Simulation summary

According to PBE+U, Ca7Co2VO12 [R32] has a net magnetic moment μ of 0.04 μ_B/atom. At the DFT (LDA) level, iron(II) oxide (FeO) [P42/mmc] (remark: not the ground state) shows a net magnetic moment μ of 1.08 μ_B/atom. At the MS2 level, V2Hf3N5 [Immm] shows a net magnetic moment μ of 0.42 μ_B/atom. At the PBE+U level, Li2HgCrF7 [Ima2] shows a net magnetic moment μ of 0.27 μ_B/atom. At the r2SCAN+rVV10 level, MnCl2 [C2/m] (-3.6% biaxial strain in the (001) plane) shows a net magnetic moment μ of 0.00 μ_B/atom. At the rSCAN level, FeCuBr4 [Cmmm] shows a net magnetic moment μ of 0.79 μ_B/atom. At the PBE+U level, FeGd2B4 [Ibam] shows a net magnetic moment μ of 2.28 μ_B/atom. At the optB86b-vdW level, MnCdPI [Cm] (+2% biaxial strain in the (001) plane, other dimensions held) shows a net magnetic moment μ of 0.00 μ_B/atom. At the PBEsol+U level, lithium chromium oxide (LiCrO2) [C2/m] shows a net magnetic moment μ of 0.00 μ_B/atom. According to DFT-PBE, Fe3PdN [Pm-3m] has a net magnetic moment μ of 1.62 μ_B/atom. According to DFT-PBEsol, D03 GaFe3 (spins ferromagnetic) has a net magnetic moment μ of 1.50 μ_B/atom. At the DFT-HSE06 level, GaEuO3 [C2/m] (+1.6% uniaxial strain along [100]) shows a net magnetic moment μ of 1.20 μ_B/atom. According to DFT-r2SCAN, MnNaCs2F6 [Fm-3m] has a net magnetic moment μ of 0.40 μ_B/atom. At the DFT-r2SCAN level, CoPd [P4/mmm] shows a net magnetic moment μ of 1.19 μ_B/atom. Experiment gives CoPd (phase not stated) a saturation moment per atom of 1.16 μB. According to DFT-PBEsol, NiFeP [Pm] (-2% biaxial strain in the (010) plane) has a net magnetic moment μ of 0.37 μ_B/atom. At the DFT-r2SCAN level, VPbLa3O8 [Cmcm] shows a net magnetic moment μ of 0.00 μ_B/atom. At the DFT-PBE level, NiCo2Fe3 [Cmmm] (-1.5% uniaxial strain along [010]) shows a net magnetic moment μ of 2.04 μ_B/atom. At the DFT (LDA) level, Au3Ni5 [I4/mmm] (-1% biaxial strain in the (110) plane) shows a net magnetic moment μ of 0.25 μ_B/atom. At the r2SCAN+rVV10 level, MnBr2 [C2/m] (+1.6% biaxial strain in the (001) plane, other dimensions held) shows a net magnetic moment μ of 0.00 μ_B/atom. At the revPBE level, Pt5Pd4Fe2Mn [Pmm2] (+2% uniaxial strain along [010]) shows a net magnetic moment μ of 1.09 μ_B/atom. At the DFT-PBEsol level, CrTi2Cs3F12 [Amm2] shows a net magnetic moment μ of 0.28 μ_B/atom. According to TPSS, AlFeLa2O6 [P4/mmm] (remark: doubtful) has a net magnetic moment μ of 0.23 μ_B/atom. According to DFT-HSE06, FeCoF4 [Cmmm] (-1.6% uniaxial strain along [010]) has a net magnetic moment μ of 0.17 μ_B/atom. According to LAK, MoY2N2O2 [P-6m2] (at 2.5 GPa) has a net magnetic moment μ of 0.18 μ_B/atom. According to PBE+U, MnK2CsF6 [I4/mmm] has a net magnetic moment μ of 0.40 μ_B/atom. According to DFT-PBEsol, CoBa2Se2O6Cl2 [Pnnm] has a net magnetic moment μ of 0.23 μ_B/atom. At the DFT-r2SCAN level, MgHgPtGd [F-43m] shows a net magnetic moment μ of 1.82 μ_B/atom. At the DFT-PBE level, CaMnSb2 [I4/mmm] (on the lattice of BaMnSb2) shows a net magnetic moment μ of 1.09 μ_B/atom. According to DFT-PBEsol, La3TiAl2O9 [Cmmm] (-0.8% biaxial strain in the (001) plane) has a net magnetic moment μ of 0.06 μ_B/atom. At the DFT-r2SCAN level, VFeBO4 [Pnma] shows a net magnetic moment μ of 0.29 μ_B/atom. According to WC, AuNi4Co2Fe [Pmm2] has a net magnetic moment μ of 1.03 μ_B/atom. According to DFT-PBE, FeNi [R-3m] (+2% uniaxial strain along [11-20], other dimensions held) has a net magnetic moment μ of 1.57 μ_B/atom. In experiments on unstrained FeNi (alloy, Fm-3m), the saturation moment per atom is 1.64 μB (magnetic induction).